Computed values

With DFT (r2SCAN), we obtain for Ni7PdAl2 (space group P4/m) a maximum local magnetic moment of 0.54 μB, a μ_0M_s of 0.33 T, a magnitude of the spin polarisation of the Fermi-level density of states of 64 % and an energy of the lowest non-ferromagnetic order relative to the ferromagnetic state of 33 meV per magnetic atom.
With DFT (r2SCAN), we obtain for a neutral N vacancy in Li2ScHfN3 (space group P21/m) (N-rich) an energy of formation of 4.31 eV.
With RPBE, we obtain for the (0 1 0) surface of scandium germanide (ScGe) (space group Cmcm) an adsorption energy of atomic nitrogen at the GGA-RPBE level of -0.27 eV.
With DFT (r2SCAN), we obtain for the (0001) surface of lithium copper phosphide (Li2CuP) (space group P63/mmc) a surface energy of 0.45 J/m^2.
Calculations on calcium thorium carbide (Ca2Th2C5) (space group Pbam) with DFT (r2SCAN) yield a V/N of 17.4 A^3/atom.
Calculations on erbium rhodium boride (Er5Rh2B8) (space group Cmmm) (non-spin-polarized) with DFT (r2SCAN) yield a V/N of 13.2 A^3/atom.
Calculations on Co3Si5 (space group R-3m) with DFT (r2SCAN) yield a calculated density of 5.52 g cm⁻³, an E_compound − E_competing phases of 12 meV per atom, an atomization energy per atom of 5.10 eV/atom and a total density of states (TDOS) at EF of 0.19 per eV per atom.
With DFT (r2SCAN), we obtain for hafnium ruthenium oxide (Hf15RuO32) (space group P1) (non-spin-polarized) a calculated density of 9.94 g cm⁻³ and an atomization energy per atom of 7.61 eV/atom.
With DFT (r2SCAN), we obtain for BaRh4Al4 (space group P4/mmm) a B0 of 85 GPa.
Calculations on a (1 1 0)-oriented LaNiAsO surface (space group P4/nmm) with RPBE (remark: on (110), nearest to Ni) yield a RPBE energy barrier for dissociative chemisorption of H2(g) of 0.53 eV, an ETS for H2 dissociation in RPBE of 0.53 eV and a dissociative chemisorption energy of H2 with fragments on neighbouring sites at the RPBE level of 0.24 eV.
With rev-vdW-DF2, we obtain for tantalum selenide (TaSe3) (space group P21/m) a V/N of 21.4 A^3/atom.
Calculations on silver bismuth selenide (AgBiSe2) (space group Fd-3m) with DFT (r2SCAN) yield a modulus of rigidity (G) of 20 GPa and a Young modulus of 53 GPa.
With DFT (r2SCAN), we obtain for KTi13Ta3C11O8 (space group P3m1) a B0 of 90 GPa.
With r²SCAN+U, we obtain for a (1 1 0)-oriented ZnNiSi2O6 surface (space group C2/c) a surface energy of 1.05 J/m^2.
With r²SCAN+rVV10, we obtain for BaSr(O2)2 (space group C2/m) a V/N of 15.0 A^3/atom.
As measured, CuMo2SbO8 (C2/c) has a volume of 12.21 Å³/atom (diffraction). Calculations on CuMo2SbO8 (space group C2/c) with DFT (r2SCAN) yield a V/N of 12.2 A^3/atom.
With DFT (r2SCAN), we obtain for SrLa7Cr4Ru4O24 (space group P1) a calculated density of 7.04 g cm⁻³, an E_compound − E_competing phases of 31 meV per atom, an atomization energy per atom of 6.15 eV/atom and a total density of states (TDOS) at EF of 0.32 per eV per atom.
With r²SCAN+rVV10, we obtain for RbNaBa5Sc4Sn4 (space group I4mm) an elongation of the equilibrium crystal habit of 1, a Wulff shape flatness of 2.99, a percentage of total facet area from the dominant form in the equilibrium morphology of 59 %, an area-weighted mean surface energy from the Wulff construction of 0.37 J/m^2, a formation energy at a particle size of 5 nm of -0.404 eV/atom and a degree of sphericity of the equilibrium crystal habit of 0.75.
With DFT (r2SCAN), we obtain for K3Zn3As2P (space group Cmcm) a formation energy from the elements of -0.60 eV/atom.
With RPBE, we obtain for the (0 0 1) surface of lutetium cobalt silicide (LuCoSi) (space group P4/nmm) an adsorption energy of atomic nitrogen at the GGA-RPBE level of -0.94 eV.
With DFT (r2SCAN), we obtain for titanium aluminum carbide (Ti4AlC3) (space group P63/mmc) a modulus of rigidity (G) of 150 GPa and a Young modulus of 353 GPa.
Calculations on a (0 1 0)-oriented Ba2WO2N2 surface (space group P21/c) with HSE06, with the vacuum from r²SCAN yield an EA (HSE06) of -0.20 eV and an ionization energy of the lowest-energy surface (HSE06) of 3.85 eV.
Calculations on (NH4)2CdW6(S2)6S2Cl12 (space group R-3) with HSE06+D3 yield a calculated Eg^dir of 2.53 eV and a calculated density of 4.06 g cm⁻³.
Experimentally, LuVO4 (I41/amd) has a bulk modulus of 147 GPa (powder, high-pressure X-ray diffraction in methanol-ethanol). Calculations on scheelite LuVO4 with r²SCAN+U yield a B0 of 166 GPa.